α-cristobalite silica (#92) by DFT (PBEsol) => lattice constant a 5.027 Å, c 7.005 Å, density 2.255 g/cm³, nearest-neighbor distance averaged over all atoms 1.620 Å, minimum nearest-neighbour distance 1.620 Å; vs lab value: a = 4.96, c = 6.94 Å (α-cristobalite), density = 2.26 g/cm³ (cristobalite, X-ray density, phase in fly ash sintered at 1200 C, X-ray diffraction)
HfSiC2 (P3m1) by DFT (PBEsol) => minimum optical phonon frequency ω_min at the Γ point (imaginary modes negative) 22.68 cm^-1
zinc blende cadmium telluride (110) surface, 11.4 Å thick layer by DFT (PBEsol) => surface energy σ 0.28 J/m²
HfSn2GeO8 (Immm), In substituting for Sn, 1 in 4 by DFT (r2SCAN) => ΔE_sub 2.34 eV
CaF2-type cobalt disilicide (111) surface, 15.3 Å thick layer by DFT (r2SCAN) => density of states within about 0.2 eV of the Fermi energy 0.441 states/eV per atom
HfTi3Si8 (C222), Zr substituting for Ti (site 2 of 2), 1 in 6 by DFT (LDA) => ΔE_sub 0.11 eV
trigonal CSi3 (#156), As_{Si} (next to 1 C), 1 out of 27 by rev-vdW-DF2 (remark: doubtful: it includes the strain energy of another functional's geometry) => ΔE_sub 1.05 eV
rhombohedral Mg6ZnS7 (#166), H_{i}^×, 42-atom cell, μ_i = μ_i(pure element) by DFT (LDA) (remark: doubtful: it includes the strain energy of another functional's geometry) => formation energy 1.94 eV
trigonal ScInGa2O6 (#164), Ge_{Ga}, 1 out of 6 by DFT (PBEsol) => lattice constant a 3.328 Å, c 11.85 Å, average distance from the dopant site to its 5 nearest neighbors 1.876 Å, lattice volume change on a per-atom basis 1.028 %
rhombohedral gallium(II) sulfide (GaS) (#166), nanosheet, 3-layer by r2SCAN+D4 => calculated band gap 2.26 eV; vs lab value: GaS (3-layer polytype, R-3m): band gap = 2.55 eV (film, room-temperature photoluminescence)
covellite copper(II) sulfide (#194), Ag_{Cu} (3-fold site), with 4.17% silver by PBEsol+D3 => density of states within about 0.4 eV of the Fermi energy 0.304 states/eV per atom
SbVC2 (R3m), sheet, 2 layers by hybrid DFT (HSE06) (remark: doubtful: the step to a band edge, which was taken from another method's bands, may not hold here) => electron affinity (EA) 5.48 eV
monoclinic Mo3S4SeTe (#8), I_{S} (site 1 of 4), 1 out of 20 by r2SCAN+rVV10 => ΔE_sub 2.32 eV
monoclinic ordered Ge0.0625Si0.9375 (#8), V_{Si}^× (site 7 of 15), 48-atom supercell by DFT (PBEsol) (remark: doubtful: the moment doesn't fit the electron count, so bands are partly filled on this k-mesh) => cell spin magnetic moment 0.750 μ_B, largest single-site spin moment (m_max) 0.113 μ_B
triclinic MgH4As2O8 (#2), Si_{As} (site 1 of 2), 1 out of 4 by HSE06@PBE => calculated widest DOS gap near the Fermi level E_F 4.378 eV, calculated energy gap between occupied and unoccupied states 0.937 eV, cell spin magnetic moment 1 μ_B, largest single-site spin moment (m_max) 0.191 μ_B
trigonal ordered CdCl1.5Br0.5 (#156) by HSE06@PBE => calculated band gap 3.99 eV
hexagonal YNiAl (#189) by DFT (PBE) => density of states within about 0.2 eV of the Fermi energy 0.768 states/eV per atom
NbMoReS6, V_{S}^× (next to 2 Mo and 1 Nb) in a sheet, 27-atom supercell by r2SCAN+D3(BJ) => valence band maximum below the vacuum level 5.85 eV
rhombohedral ordered ZnS0.8Se0.2 (11-20) surface (#160), 7.7 Å thick layer by DFT (PBEsol) => surface energy σ 0.45 J/m²
orthorhombic SnSi2Ge3 (#36) by DFT (PBE) => ΔH_f 0.05 eV per atom
monoclinic ordered Ga0.75Al0.25N (010) surface (#8), 6.3 Å thick layer by HSE06@PBE => calculated band gap 3.42 eV; vs lab value: Ga0.75Al0.25N (alloy, P63mc): band gap = 3.95 eV (film, 106 nm, 300 K, spectroscopic ellipsometry)
rhombohedral indium monotelluride (InTe) (#160), nanosheet, 2-layer by HSE06@PBE => electron affinity (EA) 3.82 eV
SnO2, (100) film, about 11 Å thick by DFT (PBEsol) => valence band maximum below the vacuum level 7.28 eV
triclinic In2Ga5As7 (#1), V_{In}^× (site 2 of 2), 28-atom supercell by DFT (PBE) => mean outward NN displacement Δr around the defect -0.335 Å, displacement d_max of the most displaced host atom 0.401 Å
AuAlAsBr (Cc) by DFT (PBE) (remark: doubtful: it includes the strain energy of another functional's geometry) => ΔH_f -0.39 eV per atom
monoclinic iridium(III) bromide (IrBr3) (#12), nanosheet, 2-layer by SevenNet-0+D3(BJ) (machine-learned potential) => cleavage energy 0.29 J/m²
tetragonal germanium dioxide (GeO2) (#141), (001) surface, 9.1 Å thick layer by PET-OMat-S (machine-learned potential) => surface energy σ 1.68 J/m²
tetragonal LaYCu2Sb4 (#99), Zr_{La}, 1 out of 4 by r2SCAN+D3(BJ)-ATM (remark: doubtful: it includes the strain energy of another functional's geometry) => ΔE_sub 1.98 eV
alpha-Ga2O3 (R-3c), (0001) surface, 9.1 Å film by PBEsol+D3(BJ) => electron affinity (EA) 4.49 eV; vs lab value: Ga2O3 (C2/m): electron affinity = 4 eV
rhombohedral Mg3ZnN (#166) by DFT (LDA) (remark: doubtful) => density of states within about 0.4 eV of the Fermi energy 0.288 states/eV per atom
Sn2Ge7Si (Cm), neutral Ge vacancy (site 6 of 7), 30-atom cell, from the pure elements by PET-OMat-S (machine-learned potential) => formation energy 2.42 eV
hcp Co (P63/mmc), Ag substituting for Co, under -1.2% of biaxial strain in the (0001) plane, 6.25% Ag by SCAN => density of states within about 0.4 eV of the Fermi energy 0.790 states/eV per atom, electron spin polarization in an energy window around E_F -70.47 %, cell spin magnetic moment 25.75 μ_B, largest single-site spin moment (m_max) 1.793 μ_B